Computed values

formula & symmetry & system & theory & result & expt. \\
\hline
InSnBr$_3$ & No. 161 & (12$\bar{3}$2) face & r2SCAN+rVV10 & surface energy γ 0.17 J/m² & - \\
Li3SbO4 & P2/c & - & r2SCAN & highest principal lattice thermal conductivity (LTC) at room temperature from an r2SCAN phonon BTE calculation 5.31 W/mK & - \\
BaZnOSe & Cmcm & - & HSEsol & formation enthalpy -1.93 eV/atom & - \\
ZrNbTc & No. 107 & - & PBEsol & smallest principal value of the phonon-limited resistivity tensor at room temperature 7.96 μΩ·cm; ρ$_{max}$/ρ$_{min}$ over crystal directions 2.13; resistivity due to phonon scattering at 77 K, calculated with Ziman's formula 1.27 μΩ·cm; temperature coefficient of the phonon-limited resistivity at room temperature 0.371 % per K; Drude relaxation time at room temperature 14.8 fs; ħω_p (PBEsol) 5.85 eV & - \\
epsilon-VO(PO$_4$) & No. 9 & - & r2SCAN, of the electrons alone, at long wavelengths & optical birefringence 0.163; RI 2.061 & - \\
pseudowollastonite-type SrGeO$_3$ & No. 15 & - & r2SCAN with the gap of HSE06, with independent particles & film k at 193 nm 0.17; film refractive index at 193 nm 1.99 & - \\
Sc$_3$Bi$_2$Se & No. 70 & - & r2SCAN & ρ$_{calc}$ 7.05 g/cm3; ΔE vs. competing phases 47 meV per atom; cohesion energy 4.33 eV/atom; N(E$_F$) 0.44 per eV per atom & - \\
ScRu3Al2 & P-3m1 & - & r2SCAN & cell volume per atom 14.3 Å3/atom & - \\
Sc3CrC3 & Cmcm & - & PBEsol & formation enthalpy -0.47 eV/atom & - \\
Fe$_5$B$_2$ & No. 65 & - & r2SCAN & formation enthalpy -0.19 eV/atom & - \\
Y$_2$Zn$_2$Te & No. 187 & wavelength: 633, thickness: 10 & r2SCAN+rVV10, from the optical spectrum & plasma frequency ω$_p$ of the free electrons 2.88 eV & - \\
TiAg$_3$ & No. 129 & - & r2SCAN & spin polarization P of the electric current (P < 0 for minority spin) 0.00 %; ω$_p$,min over all directions 4.59 eV; intraband plasma frequency maximised over crystal directions 5.55 eV; resistivity–mean free path product 14.7 10⁻¹⁶ Ω m²; product of bulk resistivity and mean free path along the most favourable axis 13.8 10⁻¹⁶ Ω m²; worst-axis ρλ product 16.8 10⁻¹⁶ Ω m² & - \\
Nb$_2$Cr$_2$C$_3$ & No. 12 & (201) face & r2SCAN & vacuum work function 3.85 eV & - \\
Ba3CrS5 & P63/mcm & - & r2SCAN & formation enthalpy -1.86 eV/atom & - \\
B2 ScCo & - & (111) face & r2SCAN & surface energy γ 2.03 J/m² & - \\
Sc$_8$RuAg$_2$ & No. 12 & (11$\bar{1}$) face & r2SCAN & vacuum work function 3.18 eV & - \\
PtAu3 & P4/mmm & spin-orbit: if heavy & Eliashberg theory (on r2SCAN's linear response, with PBEsol's spin-orbit correction) & isotropic Eliashberg T$_c$ (r2SCAN, SOC-corrected where applicable) 0.0 K; r2SCAN superconducting critical temperature from the anisotropic Eliashberg equations with any spin–orbit coupling (SOC) correction applied 0.0 K; total EPC strength 0.25; ω$_{log}$ 8.0 meV; Sommerfeld constant from r2SCAN with any spin-orbit coupling correction included 5.21 mJ/(mol K²); product λ⟨ω²⟩ of EPC constant and mean square phonon frequency in r2SCAN, with any SOC correction 26 meV² & - \\
Ca$_3$Ni$_2$Sn$_7$ & No. 65 & wavelength: 2000, thickness: 10 & r2SCAN+rVV10, from the optical spectrum & plasma frequency ω$_p$ of the free electrons 4.46 eV & - \\
Rb$_2$ZrTe$_3$ & No. 14 & - & strained cells' levels (r2SCAN, without spin-orbit coupling) & CBM deformation potential E$_{def}$ 1.8 eV & - \\
Ba$_2$ZnAs$_2$ & No. 72 & - & r2SCAN & theoretical E$_{gap}$ 0.95 eV & - \\
Cu2CdSiTeSe3 & Cm & - & r2SCAN & cell volume per atom 23.7 Å3/atom & - \\
CsAs2Te4 & P-1 & (01-1) surface & r2SCAN+rVV10 & surface energy γ 0.24 J/m² & - \\
Sc$_6$TeSe$_5$ & No. 12 & - & r2SCAN & formation enthalpy -1.71 eV/atom & - \\
ScInTe$_3$ & No. 160 & - & G0W0@r2SCAN (with r2SCAN's spin-orbit coupling added) & theoretical difference between the direct and fundamental band gaps (G0W0+SOC) 0.12 eV & - \\
B1 Br2 K1 O3 Zn2 & R32 & - & evGW0 & theoretical E$_{gap}$ 7.21 eV & optical gap = 5.93 eV (UV absorption) \\
Hf2TiO6 & P21/c & (001) surface & r2SCAN & surface energy γ 1.40 J/m² & - \\
Li$_2$BeSiS$_4$ & No. 82 & (301) face & r2SCAN & surface energy γ 0.61 J/m² & - \\
CaIr$_4$Si$_3$ & No. 123 & (001) face & r2SCAN & vacuum work function 1.98 eV & - \\
Mg$_4$ZnSe$_5$ & No. 160 & (11$\bar{2}$0) face & r2SCAN & IP 6.18 eV & - \\
BaBi2O4 & C2/m & - & HSE06, with r2SCAN's spin-orbit correction & theoretical photodiode band gap 3.91 eV & - \\
CuMn2O6 & P-31m & (0001) surface & r2SCAN & vacuum work function 6.75 eV & - \\
CuV$_2$O$_6$ & No. 2 & - & HSE06, on the structure from r2SCAN+U, of the electrons alone, at long wavelengths & optical birefringence 0.154; RI 2.129 & - \\